Simulation summary

Task: estimate the TM result for BaAl2Cd2 [I4/mmm].
Answer: E_form -0.14 eV atom⁻¹

Q: What does SevenNet-0 (machine-learned potential) give for LaZnAs [P3m1, No. 156]?
A: The elastic constant C44 is 20.35 GPa, the Hill-averaged Poisson ratio is 0.403, the v_L (polycrystal) is 3.493 km/s, the S-wave velocity of the polycrystalline material is 1.410 km/s and the Debye temperature (elastic) is 167.7 K.

Task: estimate the DFT-HSE06 result for ScAl₄Sb₂P₃ [P1, No. 1] (remark: doubtful: it includes the strain energy of another functional's geometry).
Answer: formation energy referenced to the I4̄ phases of ScAl₄P₅ and ScAl₄Sb₅ 38.95 meV per atom

Q: What does SOGGA11-X give for LiCa₄Ga₃N₆ [Im3̄m, No. 229]?
A: The calculated energy gap is 3.25 eV.

Q: What does DFT (LDA) give for HfZrS₃Te [P3m1, No. 156] (+1.5% (0001) biaxial strain)?
A: The mean density of states in a window of roughly ±0.2 eV centred on E_F is 0.237 states/eV per atom.

Q: What does WC give for SnGeSi [P3̄m1, No. 164]?
A: The calculated energy gap is 0.00 eV.

Q: What does DFT-PBEsol give for LaCoAl₅ [P4/mmm, No. 123]?
A: The mean density of states in a window of roughly ±0.2 eV centred on E_F is 0.283 states/eV per atom, the Hill-averaged shear modulus G_H is 66.98 GPa, the VRH-averaged elastic modulus E is 161.1 GPa, the elastic constant C11 is 184.3 GPa, the elastic constant C12 is 45.14 GPa and the elastic constant C13 is 39.29 GPa.

Task: estimate the PET-OMAD-S (machine-learned potential) result for NbTiRuC [P-6m2].
Answer: bulk modulus 226 GPa

Task: estimate the GW (G0W0@HSE06) result for tetragonal PbTiO₃ (ε_biax = +2% in the (110) plane, all other strains zero).
Answer: calculated minimum vertical band gap 4.362 eV

Q: What does r2SCAN+SOC give for SnGe₃C₂ [P3m1, No. 156] (pressure: 5 GPa)?
A: The mean atomic volume is 16.2 Å³/atom.

Task: estimate the HSEsol result for MnCo2Sn3 [Cmmm] (remark: doubtful: it relaxed to a cell whose proportions differ from the given one's by over 8%).
Answer: mean atomic volume 18.7 Å³/atom

Task: estimate the EAM (force field) result for TaCo3 [Pmmn].
Answer: minimum optical phonon frequency ω_min at the Γ point (imaginary modes negative) 108.8 cm-1

Task: estimate the vdW-DF3-opt1 result for NaAgLiSb [P63mc] (+1% biaxial strain in the (0001) plane).
Answer: minimum optical phonon frequency ω_min at the Γ point (imaginary modes negative) 34.77 cm-1

Q: What does DFT-r2SCAN give for Sn₄S₂SeTe [Cm, No. 8]?
A: The E_form is -0.36 eV atom⁻¹.

Task: estimate the DFT-HSE06 result for Ni₂P [Fm3̄m, No. 225].
Answer: mean density of states in a window of roughly ±0.2 eV centred on E_F 0.537 states/eV per atom and avg. Fermi velocity v_F 6.923 10⁵ m/s

Task: estimate the PET-OMat-S (machine-learned potential) result for Nb₃N₅ [Cmcm, No. 63].
Answer: E_form -0.81 eV atom⁻¹

Q: What does HSEsol give for La₃Y₃Li₃Mg₂Al [Imm2, No. 44]?
A: The calculated energy gap is 0.00 eV.

Task: estimate the MACE-MPA-0 (machine-learned potential) result for CoNiZn₂ [I4/mmm, No. 139].
Answer: largest normal-mode wavenumber at the simulation cell's Brillouin-zone center 246.6 cm-1

Task: estimate the DFT-r2SCAN result for InAl₂P₃ [Imm2, No. 44] (-1.2% (001) biaxial strain).
Answer: mean atomic volume 21.8 Å³/atom

Q: What does DFT-PBEsol give for K2Ca2PAs [P4mm]?
A: The Debye temperature (elastic) is 233.4 K.

Q: What does SevenNet-l3i5 (machine-learned potential) give for In₃TeIS [P3m1, No. 156]?
A: The mean atomic volume is 31.4 Å³/atom.

Q: What does DFT-PBEsol give for Be₂Zn₂STe₃ [Pmm2, No. 25]?
A: The static dielectric constant is 10.3.

Task: estimate the WC result for WNbAl₁₀ [P312, No. 149].
Answer: mean atomic volume 15.6 Å³/atom

Q: What does r2SCAN+D3(BJ) give for BaCuAuF₆ [C2, No. 5] (remark: doubtful)?
A: The electron band mass is 3.04 m_e.

Q: What does SOGGA11 give for Cd₆HgTe₇ [R3m, No. 160]?
A: The E_form is -0.50 eV atom⁻¹.

Q: What does DFT-r2SCAN give for Cs₃Bi₃Te₂SSe₃ [Cm, No. 8]?
A: The static dielectric constant is 43.5.

Task: estimate the AM05 result for CaIrSn [P4/nmm, No. 129].
Answer: mean atomic volume 22.6 Å³/atom

Task: estimate the DFT-PBEsol result for Zr₃MoPt₂Si₃ [Amm2, No. 38].
Answer: bulk modulus 197 GPa

Task: estimate the DFT-PBEsol result for ScTa2Al4 [I4/mmm].
Answer: mean density of states in a window of roughly ±0.2 eV centred on E_F 0.413 states/eV per atom, Hill-averaged shear modulus G_H 86.09 GPa, VRH-averaged elastic modulus E 211.5 GPa, elastic constant C11 211.2 GPa, elastic constant C12 104.5 GPa and elastic constant C13 69.84 GPa

Task: estimate the DFT-HSE06 result for In₃Al₂P₅ [I4̄m2, No. 119] (ε_biax = +2% in the (001) plane, all other strains zero).
Answer: calculated energy gap 1.94 eV
Measurements on In3Al2P5 (alloy, P63mc) find a band gap of 2.23 eV (nanostructure, 300 K, photoluminescence).

Q: What does BEEF-vdW give for CaCo₂Si₂ [I4/mmm, No. 139]?
A: The mean atomic volume is 15.1 Å³/atom.

Q: What does DFT-r2SCAN give for Hf3Ru [Immm]?
A: The calculated energy gap is 0.00 eV.